Simulation summary

Si6C4SnGe (space group #1), +1% biaxial strain in the (001) plane
functional: DFT-r2SCAN
volume per atom: 13.9 Å³/atom

BaSrZr2O6 (space group #25)
functional: RPBE
volume per atom: 15.2 Å³/atom

L10 PtPd (space group P4/mmm), -1.5% biaxial strain in the (001) plane
functional: vdW-DF-C09
volume per atom: 14.7 Å³/atom

LuGaAl2O6 (space group #146), -1.2% biaxial strain in the (10-10) plane
functional: DFT-PBE
volume per atom: 10.1 Å³/atom

TiSiC2 (space group P3m1)
functional: LAK
volume per atom: 11.9 Å³/atom

ZrGe2SiO8 (space group #12)
functional: MACE-MPA-0 (machine-learned potential)
volume per atom: 10.0 Å³/atom

hcp Ag
functional: DFT-r2SCAN
volume per atom: 17.4 Å³/atom
measured: volume 17.81 Å³/atom (diffraction)

KBe3CoF9 (space group #188)
functional: PBE+U
volume per atom: 13.5 Å³/atom

K2HF (space group #123)
functional: DFT-r2SCAN
volume per atom: 20.2 Å³/atom

LaAgW2O8 (space group #12), -1% biaxial strain in the (001) plane
functional: DFT-PBEsol
volume per atom: 13.5 Å³/atom

NbAsP (space group Cm), at 12 GPa
functional: DFT-PBEsol
volume per atom: 15.5 Å³/atom

MgAl2H8 (space group #164)
functional: DFT (LDA)
volume per atom: 11.6 Å³/atom

Rb2DyCuCl6 (space group #225)
functional: SevenNet-l3i5 (machine-learned potential)
volume per atom: 28.2 Å³/atom

IrCu2 (space group P-3m1), -3% biaxial strain in the (0001) plane
functional: DFT-PBEsol
volume per atom: 12.0 Å³/atom

NiMn (space group R-3m)
functional: DFT-PBEsol
remark: doubtful
volume per atom: 10.4 Å³/atom
measured: NiMn (P4/mmm): volume 11.89 Å³/atom (diffraction)

ScInAl4N6 (space group #8)
functional: rev-vdW-DF2
volume per atom: 11.9 Å³/atom

PbCl2-type SnCl2, +1.5% biaxial strain in the (100) plane
functional: rev-vdW-DF2
volume per atom: 26.3 Å³/atom
measured: unstrained SnCl2 (Pnma): volume 26.49 Å³/atom (diffraction)

Al4ZrC4 (space group #164)
functional: DFT-r2SCAN
volume per atom: 11.8 Å³/atom

Ru4Co3 (space group #146), at 10 GPa
functional: MACE-MPA-0 (machine-learned potential)
volume per atom: 12.2 Å³/atom

VIrSi (space group F-43m)
functional: rSCAN
volume per atom: 15.6 Å³/atom

ordered Ge0.75Si0.25O2 (space group #12)
functional: rigid-ion Morse (force field)
volume per atom: 9.1 Å³/atom

Hf2ZrTiN4 (space group #8), -1.5% biaxial strain in the (010) plane
functional: PET-OMAD-S (machine-learned potential)
volume per atom: 10.8 Å³/atom

SiO2 (space group #139)
functional: non-SCC DFTB (tight binding)
volume per atom: 16.7 Å³/atom
measured: SiO2 (P3121): volume 12.58 Å³/atom (diffraction)

AgGaTe2 (space group #140)
functional: PET-MAD-S 1.6 (machine-learned potential)
volume per atom: 26.8 Å³/atom
measured: AgGaTe2 (I-42d): volume 29.51 Å³/atom (diffraction)

VWO5 (space group Pmn21), -2.4% biaxial strain in the (001) plane
functional: MACE-MPA-0 (machine-learned potential)
volume per atom: 13.1 Å³/atom

Cu2AsBr (space group #156)
functional: DFT-PBE
volume per atom: 21.2 Å³/atom

trigonal Se (space group P3121)
functional: RPBE+D3
volume per atom: 28.2 Å³/atom
measured: volume 26.10 Å³/atom (diffraction)

NbMoCo6 (space group #187), at 2.5 GPa
functional: MACE-MPA-0 (machine-learned potential)
volume per atom: 11.7 Å³/atom

Pb3CdSn2S6 (space group #65), +0.75% biaxial strain in the (100) plane
functional: MACE-MPA-0 (machine-learned potential)
volume per atom: 25.8 Å³/atom

HfGeSi2O8 (space group P3m1)
functional: DFT-r2SCAN
volume per atom: 20.7 Å³/atom

ordered Ge0.125Si0.875 (space group #38), at 4.5 GPa
functional: GFN1-xTB (tight binding)
volume per atom: 21.2 Å³/atom

LuGa2AlS6 (space group #146), +4.5% biaxial strain in the (0001) plane
functional: DFT-PBEsol
volume per atom: 20.1 Å³/atom